According to r2SCAN meta-GGA, NbTlO₄ (space group P2/c) (lattice fixed to that of InNbO₄) (remark: doubtful) has a hole mass (harmonic mean over directions) of 1.415 m_e.
According to r2SCAN meta-GGA, CaHfN2 (space group Imma) (P-1 order) has a density of 7.995 g/cm³, a mean distance to the nearest neighbour of 2.272 Å, a lattice constant a of 6.555 Å, a lattice constant b of 9.390 Å and a lattice constant c of 6.656 Å.
At the AM05 level, GaZnFe₂ (space group I4/mmm) (remark: doubtful: it includes the strain energy of another functional's geometry) shows a formation energy of -0.1 eV/atom.
At the r2SCAN meta-GGA level, Cd₂Zn₂Y₂Mg (space group P1) shows a volume of 22 Å³/atom.
At the DFT-LDA level, C₆H₆N₄O₂ (space group P-1) (P = 2 GPa) shows a theoretical band gap of 2.1 eV.
According to MACE-MPA-0 (machine-learned potential), PbSb2O6 (space group P-31m) (at 7.5 GPa) has a volume of 14 Å³/atom. When PbSb2O6 (P-31m) at ambient pressure is measured, the volume is 14.54 Å³/atom (diffraction).
At the DFT (PBEsol) level, Ag2CdSiSTe3 (space group Cm) (Cm order with 50% unlike pairs) shows a volume of 28 Å³/atom.
At the SOGGA11 level, Ru2Co11NiZn2 (space group I4/mmm) (+2% biaxial strain in the (001) plane) shows a theoretical band gap of 0.0 eV.